1. CsKRb2Li4Te4 (I4mm): HISS+SOC computed band gap 3.1 eV
2. Sc3Ru2Cd (P4/mmm): DFT-PBEsol computed band gap 0.0 eV
3. SnSe2O6 (P21/c), -2.4% biaxial strain in the (100) plane: DFT (LDA) computed band gap 3.4 eV
4. CuYTe2 (R3m): HSE06+D3(BJ) computed band gap 0.9 eV [expt.: CuYTe2 (low-temperature trigonal, P-3m1): band gap 0.6 eV (ceramic)]
5. InAlAsSb (Pmm2): DFT-r2SCAN computed band gap 0.6 eV
6. ZnAlAsS (R3m): MGGAC computed band gap 2.5 eV
7. CdPtSn2O6 (Cmmm): DFT-HSE06 (remark: doubtful) computed band gap 0.2 eV
8. m-HfO2, [001], [010] shear strain component = +1.12%: DFT-PBEsol computed band gap 4.0 eV [expt.: unstrained HfO2 (monoclinic, P21/c): band gap 5.8 eV]
9. ordered HgS0.25Te0.75 (Pmm2), using the Cd4STe3 cell parameters: MS0 computed band gap 0.0 eV
10. Y2NiZn (P4/mmm): DFT-HSE06 computed band gap 0.0 eV
11. FeVO4 (F222): DFT-HSE06 (remark: doubtful) computed band gap 1.1 eV [expt.: FeVO4 (P-1): optical gap 2.1 eV]
12. Sb4S5 (P2_1): DD-RSH-CAM computed band gap 2.3 eV
13. Pb3SnS4 (Amm2), biaxially strained by +0.8% in the (001) plane: DD-RSH-CAM computed band gap 1.4 eV
14. Ca2RhNi2 (Immm): r2SCAN+rVV10 computed band gap 0.0 eV
15. Zr2WN3 (C2/m): DFT-HSE06 computed band gap 0.0 eV
16. InB3N4 (Cm), biaxially strained by +0.5% in the (001) plane: GW (G0W0 from r2SCAN) computed band gap 1.8 eV
17. Co3N (P6_322), biaxially strained by -1.5% in the (11-20) plane: HISS (remark: doubtful: the cell isn't fully relaxed) computed band gap 0.0 eV
18. BaMgBiF (P4/nmm): DD-r2SCANH computed band gap 1.9 eV [expt.: band gap 0.9 eV (LaOAgS-type (1111) tetragonal, powder, diffuse reflectance)]
19. Na3AlP2 (Ibam): DFT (LDA) computed band gap 1.3 eV
20. ordered MgS0.5Te0.5 (P3m1): PBE0 computed band gap 3.0 eV
21. InGaAlP3 (P3m1), under biaxial strain of +1.5% in the (0001) plane, other dimensions fixed: DFT-HSE06 computed band gap 1.8 eV
22. Mo6IrCu (P4/mmm): SCAN computed band gap 0.0 eV
23. ErZnAsO (R-3m): DFT-PBEsol computed band gap 0.0 eV
24. CsLiTeBr6 (P312): HSE12 computed band gap 3.6 eV